{"formula": "Pb4S3O5", "sg": "P1", "xc": "r²SCAN", "ρ [g/cm³]": 7.731, "mean nearest-neighbour distance [angstrom]": 2.221, "a [angstrom]": 5.285, "length of lattice vector b [angstrom]": 5.791, "cell length c [angstrom]": 7.081, "average bond length from O to its 3 closest atoms [angstrom]": 2.264}
{"formula": "WZr3Si2", "sg": "Fmm2, No. 42", "xc": "r²SCAN", "electron-phonon coupling constant λ": 0.406, "electron mean free path (EMFP) at 300 K [nm]": 4.681}
{"formula": "Rh3Zn2Sb", "sg": "P-3m1", "xc": "HSE", "mean density of states in a window of roughly ±0.2 eV centred on E_F [states/eV per atom]": 0.327}
{"formula": "1T-TiSe2", "case": "shear strain of +1.5% between the [1-100] and [0001] directions", "xc": "PBEsol+DMFT", "largest screened d-shell local moment in the paramagnetic phase [μ_B]": 0.033, "maximum equal-time d-shell moment [μ_B]": 1.470, "quasiparticle mass enhancement": 1.096}
{"formula": "Al2GaInN4", "sg": "C2/m, No. 12", "case": "at 12 GPa", "xc": "r²SCAN", "lowest optical phonon frequency at Γ (imaginary shown as negative) [1/cm]": 162.1}
{"formula": "AuYSTe", "sg": "R-3m, No. 166", "case": "constrained to the LaAuSTe lattice", "xc": "rVV10", "remark": "without LO-TO splitting", "highest Γ-point phonon frequency [1/cm]": 264}
{"formula": "YNiCdSi2", "sg": "I-4m2", "xc": "MACE-MPA-0 (machine-learned potential)", "lowest optical phonon frequency at Γ (imaginary shown as negative) [1/cm]": 81.56}
{"formula": "Ga3Ca2Sr", "sg": "P4/mmm, No. 123", "xc": "GGA-PBEsol", "lowest optical phonon frequency at Γ (imaginary shown as negative) [1/cm]": 75.73}
{"formula": "Ta2O5", "sg": "Cmmm", "case": "+3.6% shear strain between [100] and [010]", "xc": "r²SCAN", "lowest optical phonon frequency at Γ (imaginary shown as negative) [1/cm]": -29.93}
{"formula": "CuRh", "sg": "Pm-3m, No. 221", "xc": "GGA-PBEsol", "magnetization M [μB/atom]": 0.4}
{"formula": "Ta2NbHfGe2", "sg": "Cmcm, No. 63", "case": "at 10 GPa", "xc": "BEEF-vdW", "mean density of states in a window of roughly ±0.4 eV centred on E_F [states/eV per atom]": 0.464}
{"formula": "CdSr2O2ClBr", "sg": "I4mm, No. 107", "xc": "r²SCAN", "lowest optical phonon frequency at Γ (imaginary shown as negative) [1/cm]": 57.73, "relative permittivity ε_r (electronic contribution, averaged over directions)": 3.643, "polarization-averaged long-wavelength refractive index": 1.909, "birefringence Δn (n_e − n_o)": -0.005}
{"formula": "K2Na2HgAs2", "sg": "R-3m", "xc": "RPA@r2SCAN", "E_form [eV/atom]": -0.5}
{"formula": "CuAu-ordered AlCuSe2", "sg": "P-4m2, No. 115", "case": "+0.8% strain applied along the [110] axis", "xc": "r2SCAN+D3(BJ)", "cell volume per atom [Å³/atom]": 21, "measured": "unstrained AlCuSe2 (I-42d): volume 21.54 Å³/atom (diffraction)"}
{"formula": "BeMgSn2As4", "sg": "I-42m", "xc": "PBE0", "calculated band gap E_g [eV]": 1.5}
{"formula": "AlCd2LiSe4", "sg": "I-4, No. 82", "case": "at 8 GPa", "xc": "r²SCAN", "static ε_r": 8}